How well do first-principles methods describe Li2SrCrN3 (Pbca)?

Volume: experiment: 12.65 Å³/atom (diffraction) | calculated: r2SCAN meta-GGA 12.45 Å³/atom